First-principles data

* lanthanum dititanate (space group C2/m, monoclinic): MACE-MPA-0 (machine-learned potential) V/N 17 Å3/atom [experimental value: La2Ti2O7 (P21): volume 12.65 Å³/atom (diffraction)]
* C6F4I2 (space group P21/c, monoclinic): PET-OMat-S+D3(BJ) (machine-learned potential) V/N 18 Å3/atom [experimental value: volume 17.39 Å³/atom (180 K, diffraction)]
* Al5PAs3Sb (space group Imm2, orthorhombic), Imm2 ordering, 20% unlike pairs: GFN1-xTB (tight binding) V/N 22 Å3/atom
* W2Sr2N5 (space group C2/m, monoclinic): DFT (r2SCAN) V/N 16 Å3/atom
* MgLa2MoO6 (space group R-3): DFT (r2SCAN) V/N 13 Å3/atom
* CBrAs (space group R3m, rhombohedral), biaxially strained by -1.5% in the (0001) plane: PET-OMat-S+D3(BJ) (machine-learned potential) V/N 28 Å3/atom
* Zn2HgCdS4 (space group I-42m, tetragonal): hybrid DFT (HSE06) V/N 23 Å3/atom
* CoPtFeMn (space group Imm2, orthorhombic): DFT (PBEsol) V/N 12 Å3/atom
* β-quartz silica: DFT (LDA) V/N 14 Å3/atom [experimental value: volume 13.23 Å³/atom (diffraction)]
* CuAuRb2Te2 (space group C2/m, monoclinic): DFT (LDA) V/N 34 Å3/atom
* Cu2SO3 (space group P21/c): DFT (PBEsol) V/N 11 Å3/atom
* tetragonal molybdenum digermanide: DFT (r2SCAN) V/N 15 Å3/atom [experimental value: MoGe2 (Pnma): volume 15.65 Å³/atom (diffraction)]
* SnZr3 (space group Cmcm, orthorhombic): DFT (r2SCAN) V/N 22 Å3/atom [experimental value: SnZr3 (Pm-3n): volume 22.31 Å³/atom (diffraction)]
* PbFBr (space group Cmcm, orthorhombic), relaxed from P21/m: r2SCAN+rVV10 V/N 26 Å3/atom [experimental value: PbFBr (P4/nmm): volume 22.10 Å³/atom (diffraction)]
* YScH2ClI3 (space group P3m1): r2SCAN+D3(BJ) V/N 23 Å3/atom
* In2CuYb (space group Cmcm, orthorhombic): MACE-MPA-0 (machine-learned potential) V/N 22 Å3/atom
* β-tin (space group I41/amd, tetragonal): GFN1-xTB (tight binding) V/N 22 Å3/atom [experimental value: volume 27.06 Å³/atom (298 K, diffraction)]
* HgZnS2 (space group P63mc): DFT (PBEsol) V/N 22 Å3/atom
* IrTe6Br3 (space group R-3c, rhombohedral), +1.5% uniaxial strain parallel to [0001]: rev-vdW-DF2 V/N 31 Å3/atom
* CdZr3N (space group Cmcm): MACE-MPA-0 (machine-learned potential) V/N 18 Å3/atom
* C14H24Sn2 (space group C2/m): HSE06+D3 V/N 11 Å3/atom
* Zn2Si2P3As (space group C2): DFT (PBEsol) V/N 19 Å3/atom
* Mg2AgAlTe4 (space group I-42m): DFT (PBEsol) V/N 32 Å3/atom
* GaInO3 (space group Cmc21, orthorhombic), biaxially strained by +2% in the (010) plane: HSE06+D3 V/N 13 Å3/atom [experimental value: unstrained GaInO3 (P63/mmc): volume 11.42 Å³/atom (diffraction)]